DFT results

SrMg₂Rh₂ (No. 139), calcium-for-magnesium substitution (Ca_Mg), with 25% calcium
functional: LDA
mean density of states in a window of roughly ±0.4 eV centred on E_F: 0.553 states/eV per atom

Hf₂ZrNbS₈ (No. 164), selenium-for-sulfur substitution (Se_S) (site 1 of 4), 1 out of 24
functional: r2SCAN+D3(BJ)
cell parameter a: 3.585 Å
unit cell dimension c: 23.52 Å
avg. dopant–NN distance (3 neighbors): 2.653 Å
relative variation of the volume per atom: 0.553 %

AuIn(101̄0) surface (No. 194), 14.9-Å-thick slab
functional: optB86b-vdW
remark: doubtful
mean density of states in a window of roughly ±0.2 eV centred on E_F: 0.399 states/eV per atom

In2Ga2Al3N7 (Cm), neutral Ga-on-Al antisite (site 1 of 3), 28-atom cell
functional: HSE06
mean outward relaxation of the nearest neighbours around the defect: 0.049 Å
maximum atomic displacement in the host lattice: 0.054 Å

Nb3VO8 (C2/m)
functional: PBEsol
mean density of states in a window of roughly ±0.4 eV centred on E_F: 0.395 states/eV per atom
DOS spin polarization near E_F: 9.53 %
maximum spin magnetic moment on a single atom: 1.749 μ_B

Al5NP4 (I-4), neutral N-on-P antisite, 30-atom cell, from the pure elements
functional: r2SCAN
energy of formation: -0.27 eV

In4PAsSb2 (I-42m), neutral As interstitial, 32-atom cell, from the pure elements
functional: HSE06
remark: doubtful
energy of formation: 2.49 eV

InGaN₂(100) surface (No. 26), 8.3-Å-thick slab
functional: PBEsol
computed minimum vertical band gap: 0.677 eV
expt.: In0.5Ga0.5N (alloy, wurtzite, P63mc): band gap 1.75 eV (film, 295 K, optical absorption)

HfGeSiN₄ (No. 8), tantalum-for-hafnium substitution (Ta_Hf) (6-fold site), 1 out of 4
functional: HSE06
remark: doubtful: it includes the strain energy of another functional's geometry
ΔE_sub: 2.28 eV

SrVO₃(010) surface (No. 11), 5.9-Å-thick slab
functional: HSE06
average nearest-neighbor distance ⟨d_NN⟩: 1.888 Å
distance between the top and bottom atomic planes of the slab: 4.473 Å
minimum atomic pair distance r_min: 1.688 Å

Sn5HgSe6 (C2/m)
functional: r2SCAN
mean density of states in a window of roughly ±0.4 eV centred on E_F: 0.259 states/eV per atom

Rb2Cd5As4 (Cmcm)
functional: PBEsol
computed occupied-unoccupied gap: 0.000 eV

Sr₆Pt₂Pd (No. 162)
functional: r2SCAN
computed VBM–CBM gap: 0.00 eV

NiRhF6 (R-3), (10-10) surface, 5.7 Å film
functional: r2SCAN+rVV10
maximum spin magnetic moment on a single atom: 1.774 μ_B

Ti₂V₅W₅ (No. 156), neutral titanium vacancy (Vac_Ti) (14-fold site), supercell of 36 atoms
functional: r2SCAN
mean density of states in a window of roughly ±0.4 eV centred on E_F: 1.134 states/eV per atom

Mo2RuAl5 (P4/mmm), Ag substituting for Ru, 1 in 4
functional: r2SCAN
mean density of states in a window of roughly ±0.4 eV centred on E_F: 0.543 states/eV per atom